First-principles data

[DFT-r2SCAN] Ni2AuCuIn2 (P3m1) (remark: doubtful: it includes the strain energy of another functional's geometry): formation enthalpy = -0.03 eV/atom
[DFT-PBEsol] MnNi3La2Ge4 (P-4m2, #115): D(E) averaged from about 0.2 eV below to about 0.2 eV above EF = 0.567 states/eV per atom, isotropic shear modulus μ (Hill approximation) = 53.20 GPa, E_VRH = 138.3 GPa, C11 = 191.8 GPa, C12 = 57.30 GPa, C13 = 92.79 GPa
[SevenNet-l3i5 (machine-learned potential)] Ag3Co3Ru2 (Pmm2, #25): lowest q = 0 optical phonon frequency ν_opt (minus sign if imaginary) = 52.75 1/cm
[RS-DDH] KBaTeF (P4/nmm): calculated smallest valence-to-conduction band gap at the same k-point = 3.538 eV
[r²SCAN+D3(BJ)] C12H4Cl4S4 (P2_1/c, #14), pressurized to 1 GPa (remark: doubtful): reciprocal of the direction-averaged inverse hole effective mass = 4.768 mₑ
[r²SCAN+SOC] AlMo2TiC2 MAX phase: volume per atom = 12.1 Å^3/atom
[WC] CrHg3 (I4/mmm) (remark: not the ground state; doubtful: it includes the strain energy of another functional's geometry): formation enthalpy = 0.09 eV/atom
[DFT-HSE06] Co2MnGe (Fm-3m, #225): calculated Eg = 0.00 eV; vs lab value: band gap 0 eV (L21 Heusler, metallic, no gap)
[BEEF-vdW] RhCo3Ag3Cu (P-4m2): D(E) averaged from about 0.2 eV below to about 0.2 eV above EF = 1.095 states/eV per atom, spin polarisation of the electronic states near the Fermi level = -69.63 %, largest atomic spin magnetic moment = 1.795 Bohr magnetons
[DFT-PBEsol] NbNiGe2 (P4/nmm, #129), NM calculation: volume per atom = 14.6 Å^3/atom
[TPSS] HfTaAl (P63/mmc): calculated Eg = 0.00 eV
[DFT-r2SCAN] Ag2CdGeSe2Te2 (Fmm2): formation enthalpy = -0.27 eV/atom
[DFT-PBEsol] Ru4MoGe3 (I4/mmm, #139): formation enthalpy = -0.10 eV/atom
[DFT-r2SCAN] Ti2Nb2WRu3 (P4mm), P4mm order with 33% unlike pairs: length of lattice vector a = 3.131 Å, length of lattice vector c = 12.60 Å, volumetric mass density = 10.34 g/cm³, mean nearest-neighbour distance = 2.697 Å
[AM05] Ga4Ni4Ru3FeMn4 (P-43m, #215), [111] axis strained uniaxially by +1.5%: D(E) averaged from about 0.4 eV below to about 0.4 eV above EF = 0.744 states/eV per atom, spin polarisation of the electronic states near the Fermi level = 47.66 %, largest atomic spin magnetic moment = 3.055 Bohr magnetons
[DFT-r2SCAN] GaRh2U2 (P4/mbm, #127): magnetic moment = 0.77 Bohr magnetons per atom
[DFT-r2SCAN] CuGeF6 (R-3, #148): D(E) averaged from about 0.2 eV below to about 0.2 eV above EF = 0.576 states/eV per atom, spin polarisation of the electronic states near the Fermi level = -100 %, largest atomic spin magnetic moment = 0.814 Bohr magnetons
[PET-OMat-S (machine-learned potential)] Ru3CuW (Cm, #8): bulk modulus = 256 GPa
[rSCAN] tantalum nitride (P6_3/mmc, #194): D(E) averaged from about 0.2 eV below to about 0.2 eV above EF = 0.443 states/eV per atom
[DFT-r2SCAN] ordered CdSe0.5Te0.5 (P3m1, #156): volume per atom = 32.0 Å^3/atom
[OFR2] MnP-type iridium monosilicide, [010] axis strained uniaxially by +3%: volume per atom = 14.3 Å^3/atom; vs lab value: unstrained IrSi (Pnma): volume 13.99 Å³/atom (diffraction)
[DFT-PBEsol] In7P4Sb3 (R3m): formation enthalpy = -0.09 eV/atom
[vdW-DF2] AuZr4C2As (P-6m2, #187) (remark: doubtful: it includes the strain energy of another functional's geometry): formation enthalpy = -0.81 eV/atom
[DFT-r2SCAN] Au3V (P6_3/mmc, #194) (remark: not the ground state): isotropic aggregate VS = 1.342 km/s, Debye temperature ΘD from the average sound velocity = 175.8 K
[DFT-PBEsol] InCaAsS (R3m, #160): calculated Eg = 0.53 eV
[SG4] GaNiW (Cmmm, #65) (remark: doubtful: the average over energy may be far from the value at the Fermi level itself, and can even change the other way): D(E) averaged from about 0.2 eV below to about 0.2 eV above EF = 0.611 states/eV per atom
[optB88-vdW] ordered LiIn0.5Ga0.5Se2 (I-42m, #121) (remark: doubtful: it includes the strain energy of another functional's geometry): formation enthalpy = -0.78 eV/atom
[WC] InZrSc2 (P4/mmm, #123): volume per atom = 22.4 Å^3/atom
[DFT-r2SCAN] SnCdK2I6 (R3, #146), +2% (0001) biaxial strain: CBM effective mass = 0.37 mₑ
[rVV10] ordered GaTeCl0.5Br0.5 (Cm, #8): reciprocal of the direction-averaged inverse hole effective mass = 0.617 mₑ, isotropic shear modulus μ (Hill approximation) = 6.89 GPa, E_VRH = 18.03 GPa, Poisson's ratio from the Hill-averaged bulk and shear moduli = 0.307
[DFT (LDA)] C4H6N2O4 (P-1, #2), pressurized to 1 GPa (remark: doubtful): reciprocal of the direction-averaged inverse hole effective mass = 3.204 mₑ
[MACE-MPA-0 (machine-learned potential)] Co2FeMn3 (P4/mmm, #123): lowest q = 0 optical phonon frequency ν_opt (minus sign if imaginary) = 138.5 1/cm